Li3P in Fm-3m, compare: structure by DFT (LDA) -> volume in LDA 12.20 Å³ per atom, formation energy in LDA -0.746 eV per atom [lab value: Li3P (P63/mmc): volume 14.63 Å³/atom (167 K, diffraction)]